{"compound": "cesium beryllium arsenide Cs4BeAs2", "space_group": "R-3m, rhombohedral", "method": "DFT (PBEsol)", "atomic volume [Å^3/atom]": 41.2}
{"compound": "B19 VPt", "space_group": "Pmma", "method": "r2SCAN+SOC", "atomic volume [Å^3/atom]": 14.0, "experiment": "VPt (P4/mmm): volume = 14.08 Å³/atom (diffraction)"}
{"compound": "Al2In2N3Sb", "space_group": "Pmm2, orthorhombic", "method": "r2SCAN+rVV10+SOC", "atomic volume [Å^3/atom]": 17.6}
{"compound": "titanium tungsten carbide Ti4WC4", "space_group": "I4/m, tetragonal", "method": "r2SCAN meta-GGA", "atomic volume [Å^3/atom]": 11.2}
{"compound": "costibite (CoSbS)", "method": "MACE-MPA-0 (machine-learned potential)", "atomic volume [Å^3/atom]": 17.1, "experiment": "volume = 17.15 Å³/atom (diffraction)"}
{"compound": "CsAsN2", "space_group": "Fd-3m, cubic", "method": "PET-OMat-S (machine-learned potential)", "atomic volume [Å^3/atom]": 17.9}
{"compound": "GaInSb2O8", "space_group": "P-1, triclinic", "method": "HSE12s", "atomic volume [Å^3/atom]": 11.3}
{"compound": "Cu3SbTe4", "space_group": "C2/m, monoclinic", "method": "HSE06 hybrid DFT", "atomic volume [Å^3/atom]": 24.0}
{"compound": "Lu-Ga compound Lu2Ga", "space_group": "I4/mmm, tetragonal", "method": "HSE06 hybrid DFT", "atomic volume [Å^3/atom]": 24.6}
{"compound": "aluminum tungsten oxide Al2WO6", "space_group": "P-31m, trigonal", "method": "r2SCAN-L", "atomic volume [Å^3/atom]": 9.4}
{"compound": "Nb2Ti6CN", "space_group": "Fm-3m, cubic", "method": "vdW-DF3-opt2", "atomic volume [Å^3/atom]": 14.6}
{"compound": "Hf4GeC2P", "space_group": "P-6m2, hexagonal", "method": "r2SCAN meta-GGA", "atomic volume [Å^3/atom]": 15.5}
{"compound": "aluminum niobium oxide AlNbO4", "space_group": "P2_1/c, monoclinic", "method": "DFT (PBEsol)", "atomic volume [Å^3/atom]": 10.3}
{"compound": "Mg-La-Pd compound MgLaPd2", "space_group": "R-3m, rhombohedral", "method": "MACE-MPA-0 (machine-learned potential)", "atomic volume [Å^3/atom]": 22.2}
{"compound": "Ag", "space_group": "Fm-3m, cubic", "method": "CHGNet 0.3.0 (machine-learned potential)", "atomic volume [Å^3/atom]": 18.0, "experiment": "volume = 16.87 Å³/atom (diffraction)"}
{"compound": "lanthanum indium fluoride LaInF6", "space_group": "Fm-3m, cubic", "method": "DFT (PBEsol)", "atomic volume [Å^3/atom]": 21.2}